First-principles data

In experiments on Mn4Be3Si3O12S (P-43n), the volume is 12.14 Å³/atom (diffraction). Calculations on helvine (Mn₄Be₃Si₃O₁₂S) with revPBE+D3 (remark: D3 may have made this false) yield a volume of 12.2 Å^3/atom.

In the lab, ReB2 (P63/mmc) shows a bulk modulus of 334 GPa. With PBEsol, we obtain for hexagonal ReB₂ a K_0 of 356 GPa.

Experimentally, Mg2Ge (Fm-3m) has an electronic permittivity of 13.9. Calculations on antifluorite Mg₂Ge in Fm3̄m with r²SCAN yield a high-frequency dielectric constant ε_∞ of 12.6.

When Lu2O3 (Ia-3) is measured, the shear modulus is 69.31 GPa (Mn2O3 type, polycrystal, 293 K, 96% dense, resonance), the Young's modulus is 204 GPa (powder, sonic resonance) and the Poisson's ratio is 0.287 (293 K). Calculations on bixbyite Lu₂O₃ with revPBE+D3 yield a shear modulus of a randomly oriented polycrystal of 68.1 GPa, an orientation-averaged Young's modulus of 178 GPa, an isotropic transverse contraction ratio of 0.303, an elastic stiffness coefficient c11 of 228 GPa, an elastic stiffness coefficient c12 of 112 GPa and an elastic stiffness coefficient c13 of 112 GPa.